LDA run on (11-20)-oriented LuCoTeSe surface (P3m1), 3.7 Å thick finished: average nearest-neighbor distance = 2.451 Å, separation of the film's two opposite outermost atomic planes = 2.885 Å, minimum interatomic distance = 2.295 Å
PBE run on HfZrTiSiO8 (Imm2) finished: electron band mass = 1.34 m0
PBE0@PBE run on WMoSTe3 (Pmc21), freestanding sheet, N = 2 layers (remark: doubtful) finished: electron affinity χ = 2.96 eV
PBEsol run on ThGe2 (I41/amd), (110) surface, 7.1 Å film finished: DOS within ~0.2 eV of E_F = 0.535 states/eV per atom
PBEsol run on (010)-oriented SrSnS3 surface (Pnma), 7.7 Å thick finished: electron affinity χ = 4.42 eV
PBEsol run on TiPtSi2 (Pmn21) finished: DOS within ~0.2 eV of E_F = 0.438 states/eV per atom
GLLB-SC run on PbSnI4 (P2/m) finished: harmonic mean of the directional hole effective masses = 0.738 m0
rigid-ion Morse (force field) run on hexagonal germanium dioxide finished: V/N = 16.6 Å^3/atom; vs measured: volume = 13.53 Å³/atom (diffraction)
PBE run on MgPb (C2/m) finished: minimum interatomic distance = 3.191 Å
vdW-DF2 run on ordered W0.5Mo0.5O3 (Pmn21), freestanding sheet, 1 monolayer finished: enthalpy of formation = -2.24 eV per atom
PW91 run on (010)-oriented PdNiGe2 surface (P21/m), 3.6 Å thick finished: DOS within ~0.2 eV of E_F = 0.623 states/eV per atom
r2SCAN run on ordered Sb2Se2.5S0.5, freestanding sheet (remark: doubtful: it includes the strain energy of another functional's geometry) finished: enthalpy of formation = -0.25 eV per atom
r2SCAN run on (11-20)-oriented SnSi2Ge3 surface (P3m1), H-terminated 8.2 Å slab finished: theoretical energy band gap = 1.38 eV
r2SCAN run on TaW2MoSi8 (P2/m), neutral Si vacancy defect (next to 1 Mo, 5 Si, 2 Ta and 2 W), 24 atoms per supercell, pure elements as reference finished: defect formation energy = 2.88 eV
PBEsol run on (110)-oriented rock-salt lithium chloride surface (Fm-3m), 16.1 Å thick finished: VBM depth below vacuum = 6.67 eV
r2SCAN run on MgSb2O6 (P42/mnm), (100) surface, 4.7 Å film finished: surface energy γ = 1.47 J/m^2
PBE run on TaMo3N4, (10-10)-oriented film, ~7 Å thick, outermost N replaced by As finished: DOS within ~0.2 eV of E_F = 0.629 states/eV per atom
r2SCAN run on CdMn3Te4 (P-3m1), (10-10) surface, 7.3 Å film (remark: not the ground state) finished: work function = 4.91 eV
PBEsol run on (010)-oriented ordered Zr0.5Ti0.5Si surface (Pmn21), 6.7 Å thick finished: work function = 2.73 eV
PBE run on ordered PbTe0.5S0.5 (P4/mmm) (remark: doubtful: the cell and its end members may not have kept one structure) finished: E_mix (ref. PbS and PbTe, both Fm-3m) = 85.82 meV per atom
PBE run on (110)-oriented half-Heusler MgCuSn surface, 4.4 Å thick finished: work function = 4.14 eV
PBE+U run on H4Pb2CuO4Cl2 (P4mm), neutral Cl vacancy (4-fold site), 26-atom cell finished: theoretical max. energy gap near E_F = 1.006 eV, theoretical energy of the lowest unoccupied state relative to the highest occupied state = 0.000 eV
PBE0@PBE run on (110)-oriented zinc-blende aluminum phosphide surface, 9.7 Å thick finished: theoretical minimum vertical band gap = 2.682 eV; vs measured: bulk AlP (F-43m): smallest direct gap = 3.6 eV (298 K)
PBEsol run on In2AlPSb2 (P3m1) finished: softest optical mode frequency at q = 0 (negative if unstable) = 26.94 cm^-1